DFT results

Q: What does PBEsol+SOC give for CoPd in R-3m, rhombohedral (under an applied pressure of 9 GPa)?
A: The density of states within about 0.2 eV of the Fermi level is 1.022 states/eV per atom, the largest spin moment on one atom is 1.845 μB and the largest orbital moment on one atom, in size is 0.094 μB.
Experiment gives CoPd (alloy, Fm-3m) at ambient pressure an ordered moment of 2 μB (for Co, neutron diffuse scattering).

Q: What does DFT-LDA give for InAl₃NSb₃ in Pmm2, orthorhombic?
A: The density of states within about 0.2 eV of the Fermi level is 0.170 states/eV per atom.

Q: What does TPSS give for VW₂ in I4/mmm, tetragonal (cell parameters taken from VMn₂)?
A: The density of states within about 0.2 eV of the Fermi level is 0.385 states/eV per atom and the mean Fermi velocity is 9.423 10⁵ m/s.

Q: What does DFT (PBEsol) give for CV₂ in P-3m1, trigonal?
A: The density of states within about 0.2 eV of the Fermi level is 0.535 states/eV per atom, the mean Fermi velocity is 2.156 10⁵ m/s, the shear modulus (Hill average) is 97.35 GPa, the Young's modulus (Hill average) is 256.9 GPa, the elastic constant C11 is 469.2 GPa and the elastic constant C12 is 139.2 GPa.

Q: What does MS0 give for Ta₃Al₄ in I4/mmm, tetragonal (cell parameters taken from Mo₃Al₄)?
A: The density of states within about 0.2 eV of the Fermi level is 0.654 states/eV per atom.

Task: estimate the SOGGA11 result for Zr₃Al₄ in Immm, orthorhombic.
Answer: density of states within about 0.2 eV of the Fermi level 0.429 states/eV per atom

Q: What does r²SCAN+D3(BJ) give for InPS₂ in R-3m, rhombohedral?
A: The density of states within about 0.2 eV of the Fermi level is 0.232 states/eV per atom and the mean Fermi velocity is 6.748 10⁵ m/s.

Q: What does rSCAN give for L12 TiAl3 in Pm-3m (+1.5% biaxial strain in the (001) plane, other dimensions held)?
A: The density of states within about 0.2 eV of the Fermi level is 0.567 states/eV per atom, the mean Fermi velocity is 5.307 10⁵ m/s, the energy relative to the unstrained cell is 5.417 meV/atom and the mean in-plane stress, positive in tension is 3.883 GPa.